Simulation summary

TaAsSe [Immm], on the lattice of TaAsTe by HSE -> calculated electronic band gap 0.0 eV
LaAuSb [P6<sub>3</sub>/mmc] by r²SCAN -> lattice constant a 4.680 Å, unit-cell parameter c 17.17 Å, D<sub>calc</sub> 9.334 g cm⁻³, average nearest-neighbour interatomic distance 2.961 Å; vs expt.: a = 4.638, c = 16.831 Å (YPtAs-type hexagonal, 298 K, synchrotron powder XRD)